GW (G₀W₀@r²SCAN) run on RhAsO4 [I41md] finished: calculated bandgap energy = 1.18 eV
r²SCAN run on RbBrF6 (rubidium hexafluoridobromate(V)) [No. 148] finished: total magnetic moment per atom = 0.00 Bohr magnetons per atom
r²SCAN run on Cs2TlI3 [No. 164] finished: V/N = 53.5 Å3/atom
r²SCAN run on Mg2Zr2Se2S3 [No. 164] finished: α_sol (flat surface) = 68 %, LSPR quality factor −ε′/ε″ (λ = 633 nm) = 0.00, power reflection coefficient at 633 nm = 19 %
r²SCAN run on W2AlB6 [No. 166] finished: ρ = 9.54 g/cm3, signed distance to the hull of all other phases (positive above) = 62 meV per atom, E_coh = 6.52 eV atom⁻¹, D(EF) = 0.26 per eV per atom
r²SCAN run on Li2PtF [No. 166] finished: ρ = 8.72 g/cm3, signed distance to the hull of all other phases (positive above) = 47 meV per atom, D(EF) = 0.14 per eV per atom
r²SCAN run on CsCl3 [No. 166] finished: calculated bandgap energy = 2.82 eV
r²SCAN run on Na3HoCl6 [No. 146] (remark: without LO-TO splitting) finished: highest optical phonon frequency at Γ = 269 cm^-1
r²SCAN run on Pd6AlSe2 [I4mm] finished: ρ = 8.96 g/cm3, signed distance to the hull of all other phases (positive above) = 29 meV per atom, E_coh = 4.14 eV atom⁻¹, D(EF) = 0.45 per eV per atom
r²SCAN run on LiNbO2 [P63/mmc] finished: Wigner coherence term as a fraction of the total lattice thermal conductivity at 300 K (r2SCAN, Boltzmann transport) = 1 %, κL anisotropy (max/min) at 300 K from the r²SCAN phonon BTE = 5.21, lowest principal lattice thermal conductivity at 300 K from the phonon Boltzmann equation with r2SCAN force constants = 5.30 W m⁻¹ K⁻¹, average relative linewidth ⟨Γ/ω⟩ at 300 K from the r2SCAN phonon Boltzmann equation = 1.5 %, lattice thermal conductivity along the most conductive direction at 300 K (BTE, r2SCAN) = 27.63 W m⁻¹ K⁻¹, phonon mean-free-path at a normalised accumulated thermal conductivity of 0.5 at 300 K (Peierls–Boltzmann equation, r²SCAN) = 21.2 nm
r²SCAN+rVV10 run on Ba2SeCl2 [No. 139] finished: total magnetic moment per atom = 0.00 Bohr magnetons per atom
PBEsol, with HSE06's band energies run on cubic perovskite rubidium magnesium hydride, carriers: holes finished: hole mobility along the highest-mobility axis (full matrix elements) = 260 cm2/V·s, hole weighted mobility μw (mobility × DOS mass^(3/2)) = 520 cm2/V·s, hole transport relaxation time τh = 100 fs, proportion of the resistance to hole transport caused by acoustic modes = 20 %, hole density-of-states effective mass (HSE06 bands) = 1.59 m₀
HSE run on SiSeS [No. 24] finished: V/N = 24.6 Å3/atom
r²SCAN+rVV10 run on AgAuF4 (silver tetrafluoroaurate) [No. 12] finished: V/N = 14.7 Å3/atom [measured: AgAuF4 (I4/mcm): volume = 15.12 Å³/atom (diffraction)]
r²SCAN+rVV10 run on LaIr4Sn3As9 [No. 146] finished: ρ = 9.61 g/cm3, signed distance to the hull of all other phases (positive above) = 1 meV per atom, E_coh = 4.88 eV atom⁻¹
r²SCAN+D3 run on Lu(NH3)I3 [Pm] finished: formation energy from the elements = -0.99 eV atom⁻¹
r²SCAN+rVV10 run on GaBiPo [R-3m] finished: ρ = 7.97 g/cm3, signed distance to the hull of all other phases (positive above) = 30 meV per atom, E_coh = 2.81 eV atom⁻¹, D(EF) = 0.06 per eV per atom
r²SCAN+rVV10 run on ZrTeI [No. 2] finished: ρ = 5.80 g/cm3, E_coh = 4.36 eV atom⁻¹, D(EF) = 0.23 per eV per atom
r²SCAN run on HfGeAs [No. 129] finished: phonon-limited resistivity at 300 K along the most conductive direction (r2SCAN) = 14.47 micro-ohm cm, resistivity ratio of the least conductive to the most conductive direction at the r2SCAN level = 5.7, ρph(77 K) from Ziman's formula with r2SCAN = 3.05 micro-ohm cm, phonon-limited (1/ρ)(dρ/dT) at T = 300 K from r2SCAN = 0.362 % per K, Drude mean free time of electrons at 300 K from the r2SCAN functional = 8.8 fs, unscreened plasma frequency ωp from the r²SCAN functional = 5.29 eV
optB86b-vdW run on Ca4Bi2Te3Br2 [R-3m] finished: calculated minimum direct band gap = 0.64 eV
r²SCAN run on Sc2B3 [No. 166] finished: vF (rms) = 4.28 10⁵ m/s, plasma frequency anisotropy ωp,mid/ωp,min = 1.4
r²SCAN+rVV10 with independent particles and HSE06's gap, where absorption reaches 1 per μm run on Rb2LiScCl6 [No. 225] finished: optical absorption edge taken at α = 1 μm⁻¹ = 5.46 eV
r²SCAN+rVV10 run on HgBeCl3 [No. 12] finished: calculated bandgap energy = 3.54 eV
HSE run on K3AgF4 [Pm-3m] finished: calculated bandgap energy = 4.07 eV